Benchmark for Er2CrS4 (Pca21)

Volume: calculated: r2SCAN 20.75 Å³/atom | lab: 20.82 Å³/atom (293 K, diffraction); 21.09 Å³/atom (diffraction)